First-principles data

At the PBE level, MgTi₂VO₆ [R3, no. 146] shows a formation energy from the elements of -2.8 eV per atom. At the r2SCAN level, AgCd [P31m, no. 157] shows a formation energy from the elements of -0.1 eV per atom. Measurements on AgCd (Pm-3m) find a formation enthalpy of -18 kJ/mol. At the PBE level, TlSe-type KInS₂ shows an average volume per atom of 27 Å³ per atom. Experimentally, KInS2 (C2/c) has a volume of 27.91 Å³/atom (diffraction). According to r2SCAN+rVV10, Y₃Cu₃As₄ [R3̄m, no. 166] has a mass density of 6.50 g/cm3, a formation energy ΔE_cp relative to the most competing phases of 36 meV atom⁻¹, an E_coh of 4.85 eV per atom and a density of states at the Fermi level of 0.08 per eV per atom. At the r2SCAN level, ZnIr₂Te₄ [Fd3̄m, no. 227] shows a mass density of 8.96 g/cm3, a formation energy ΔE_cp relative to the most competing phases of 33 meV atom⁻¹ and an E_coh of 3.89 eV per atom. At the r2SCAN level, Pb₃ZrTi₂O₉ [Pmm2, no. 25] shows an average volume per atom of 14 Å³ per atom. According to HSE06 with 15% exact exchange, TaIrSn [F-43m] (share: 15) has a HSE06 bandgap (15% HF exchange) of 1.33 eV. Measurements on it find an optical gap of 2.4 eV (diffuse reflectance). According to r2SCAN+rVV10, KBa₂Br₅ [I4/mcm, no. 140] has a mass density of 4.33 g/cm3 and an E_coh of 3.96 eV per atom. According to HSE06, Pb₂Bi₄Sb₂Te₁₁ [R3̄m, no. 166] has a calculated VBM–CBM gap of 0.9 eV. At the r2SCAN+rVV10 level, PtF₄ (platinum tetrafluoride) [Fdd2, no. 43] shows a formation energy from the elements of -1.5 eV per atom. Measurements on PtF4 (Fdd2) find a formation enthalpy of -681.2 kJ/mol (at 298 K, by solution calorimetry). According to r2SCAN, CsLiF₂ [Ima2, no. 46] has a net magnetization of 0.0 μB per atom. According to r2SCAN, RhAu2Zn2 [I4/mmm] has a calculated VBM–CBM gap of 0.0 eV. According to r2SCAN+rVV10, Tl3BSe3 [P21/m] has a formation energy from the elements of -0.4 eV per atom. At the r2SCAN+rVV10 level, SrBi₂O₄Cl [P4/mmm, no. 123] shows a mass density of 7.12 g/cm3, a formation energy ΔE_cp relative to the most competing phases of 144 meV atom⁻¹, an E_coh of 4.21 eV per atom and a density of states at the Fermi level of 0.57 per eV per atom. At the r2SCAN level, Y₄AsP₂ [R3̄m, no. 166] shows a mass density of 4.54 g/cm3, an E_coh of 5.29 eV per atom and a density of states at the Fermi level of 0.32 per eV per atom. According to r2SCAN+rVV10, K₂FeAuCl₆ [P2₁/c, no. 14] has a calculated smallest direct gap of 1.05 eV. At the r2SCAN+U level, FeB₂O₄ [C2, no. 5] shows a calculated smallest direct gap of 3.09 eV. At the a learned potential, on a structure that the potential relaxed and DFT didn't level, Li2CaMgN2 [P21/c] shows a volume of the MLFF-optimized structure without DFT optimization of 12.17 Å³ per atom, a formation energy from a machine-learning potential on its own relaxed structure without DFT relaxation of -0.700 eV per atom and a MLIP energy above competing phases (MLIP-relaxed structure, no DFT relaxation) of 49 meV atom⁻¹. At the Boltzmann equation in PET-OMat, on a structure that the potential relaxed and DFT didn't level, La₂CeO₅ [Pnma, no. 62] (temperature: 300) shows an average phonon thermal conductivity at 300 K from Boltzmann transport with an ML potential of 2.76 W/mK, a largest principal value of the lattice thermal conductivity tensor at 300 K (machine learning interatomic potential, phonon BTE) of 3.66 W/mK, a smallest eigenvalue of κ_lat (ML potential, phonon BTE, T = 300 K) of 2.19 W/mK, a max-to-min anisotropy ratio of the phonon thermal conductivity at 300 K from BTE calculations with a machine-learned force field of 1.67, an average isotopically pure lattice thermal conductivity at 300 K (BTE, machine-learning potential) of 2.76 W/mK and an average fractional linewidth Γ/ω at T = 300 K from the phonon BTE with an ML potential of 3.9 %. According to r2SCAN+rVV10, Sr₅As₃H [P6₃/mcm, no. 193] has a formation energy from the elements of -1.3 eV per atom. According to PBE, half-Heusler MnRhSb has an average volume per atom of 19 Å³ per atom. When it is measured, the volume is 19.34 Å³/atom (diffraction). At the r2SCAN+rVV10 level, NaBe13 [Fm-3c] shows a formation energy from the elements of 0.0 eV per atom. At the r2SCAN level, Li3Mn(CN2)N [P4/nmm] shows a formation energy from the elements of -0.7 eV per atom. According to r2SCAN, Au(BF₄)F [P4/n, no. 85] has a mass density of 5.50 g/cm3, a formation energy ΔE_cp relative to the most competing phases of 28 meV atom⁻¹ and an E_coh of 4.12 eV per atom.